crystal & space group & system & observed & functional & remark & result \\
\hline
CrB-type calcium monosilicide & - & - & - & PBEsol & - & DOS within ~0.2 eV of EF 0.464 states/eV per atom; average band velocity magnitude at EF 3.732 10⁵ m/s; polarization-averaged intraband plasma energy 3.019 eV; orientation-averaged ρλ product 24.13 10⁻¹⁶ Ω m² \\
In3Ga5N4As4 & #156 & under uniaxial strain of +1.5% in the [1-100] direction & - & PBE & - & energy relative to the unstrained structure 1.046 meV/atom; uniaxial stress σ (positive in tension) 1.128 GPa \\
Ga3AlP4 & #156 & under uniaxial strain of +1% in the [0001] direction & - & WC & - & computed minimum vertical band gap 1.553 eV \\
Ga6AsN5 & P31m & +1.2% biaxial strain in the (0001) plane & - & HSE06@PBE & - & computed band gap 1.96 eV \\
manganese diselenide (MnSe2) & #205 & - & MnSe2 (P-3m1): saturation moment per atom = 1.3 μB (monolayer, film, approximate, MBE-grown on GaSe-seeded GaAs) & SCAN & - & net magnetic moment μ 0.98 μB/atom \\
indium(I) iodide (InI) & - & two-dimensional structure, uniaxial ΔL/L0 = +0.5% along the in-plane direction orthogonal to a shortest lattice vector & - & LDA & - & energy relative to the unstrained structure 0.023 meV/atom; uniaxial stress (tension positive) 0.031 N/m \\
TaReS4 & #187 & - & - & PBEsol & - & DOS within ~0.2 eV of EF 0.697 states/eV per atom; largest single-site spin moment (m_max) 0.000 μB \\
AuAg9In2 & #65 & (001)-plane biaxial strain: -1.2% & - & PBE & - & volume 18.4 Å^3/atom \\
half-Heusler titanium cobalt antimonide & #216 & under uniaxial strain of +1.2% in the [110] direction & - & PBE0 & - & computed band gap 2.11 eV \\
AuCoSn8 & #21 & - & - & PBEsol & - & ρ 8.673 g/cc; average nearest-neighbour interatomic distance 2.684 Å; unit-cell parameter a 6.401 Å; unit-cell parameter b 11.30 Å; unit-cell parameter c 6.383 Å; ⟨dNN⟩ (Co site, 8-fold coordination) 2.667 Å \\
InGa2AlSb4 & #160 & - & - & r2SCAN & - & volume 30.6 Å^3/atom \\
TiMoCN & #156 & - & - & LDA & - & computed band gap 0.00 eV \\
PbAl2HfO6 & #123 & - & - & PBE & - & bulk modulus K 192 GPa \\
NbTaC2 & #123 & - & - & PBE & - & DOS within ~0.2 eV of EF 0.345 states/eV per atom; average band velocity magnitude at EF 8.487 10⁵ m/s; modulus of rigidity (Hill average) 229.5 GPa; Young's modulus (Voigt–Reuss–Hill average) 553.4 GPa; C11 601.7 GPa; C12 226.6 GPa \\
Cu6InBi & Pmm2 & - & - & LDA & - & formation enthalpy 0.12 eV atom⁻¹ \\
titanium dioxide (TiO2) & #62 & - & TiO2 (P42/mnm): volume = 10.41 Å³/atom (diffraction) & PET-OMAD-S (machine-learned potential) & - & volume 16.5 Å^3/atom \\
KZn4As3 & #123 & - & - & PBEsol & - & modulus of rigidity (Hill average) 16.97 GPa; Young's modulus (Voigt–Reuss–Hill average) 44.09 GPa; C11 95.60 GPa; C12 15.75 GPa; C13 18.04 GPa; C33 48.50 GPa \\
rock-salt AgBr & Fm-3m & -0.5% biaxial strain in the (111) plane & unstrained AgBr (Fm-3m): electron mass = 0.3 m_e (polaron mass, low magnetic field, approximate, cyclotron resonance) & WC & - & average electron effective mass 0.18 m0 \\
HfZrTa2Si4 & Pmm2 & - & - & r2SCAN & - & DOS within ~0.2 eV of EF 0.363 states/eV per atom \\
Ti4Si3Ge & #69 & under uniaxial strain of -1.2% in the [001] direction & - & r2SCAN & - & volume 14.8 Å^3/atom \\
hexagonal close-packed zinc & - & - & - & PBEsol & doubtful & average band velocity magnitude at EF 14.69 10⁵ m/s \\
W3VS8 & #187 & (0001)-plane biaxial strain: -0.75% & - & PBE+D3(BJ) & - & DOS within ~0.4 eV of EF 0.163 states/eV per atom; spin polarization ratio near the Fermi energy -20.05 %; largest single-site spin moment (m_max) 0.700 μB; energy relative to the unstrained structure 1.880 meV/atom; mean in-plane stress σ∥ (positive = tensile) -2.196 GPa \\
ε-bismuth oxide & #56 & - & volume = 17.62 Å³/atom (293 K, diffraction) & SevenNet-0+D3(BJ) (machine-learned potential) & - & volume 17.2 Å^3/atom \\
CaLu2ZrCu4 & #166 & under uniaxial strain of -0.75% in the [0001] direction & - & MACE-MPA-0 (machine-learned potential) & - & energy relative to the unstrained structure 0.257 meV/atom; uniaxial stress σ (positive in tension) -0.550 GPa \\